CaMoO4 (I41/a): theory against experiment

Bulk modulus. Calculations give 80 GPa with PET-OMat-S+D3(BJ) (machine-learned potential) and 95.01 GPa with DFT-LDA. Measurements give 80.5 GPa (single crystal, 298 K, Reuss value from single-crystal elastic constants) and 82 GPa (high-pressure X-ray diffraction).

Lattice constant a. Calculations give 5.135 Å with DFT-LDA. Experiment gives 5.226 Å (scheelite, 298 K, X-ray diffraction) and 5.228 Å (tetragonal scheelite, powder XRD).

Poisson's ratio. Calculations give 0.323 with DFT-LDA and 0.308 with PET-OMat-S+D3(BJ) (machine-learned potential). In the lab it is 0.29.